Computed values

compound & space group & system & functional & volume [Å³/atom] & experimental value \\
\hline
Na4ZnO3 & Cc & no spin & r²SCAN+U & 14.7 & - \\
tripotassium hydrogen diselenate (K$_3$HSe$_2$O$_8$) & C2/c, no. 15 & - & r2SCAN meta-GGA & 15.4 & volume 15.53 Å³/atom (diffraction) \\
Fe$_2$Pt & I4/mmm, no. 139 & - & r2SCAN meta-GGA & 13.4 & - \\
Ca2Zr3O8 & C2/m & - & r2SCAN meta-GGA & 14.3 & - \\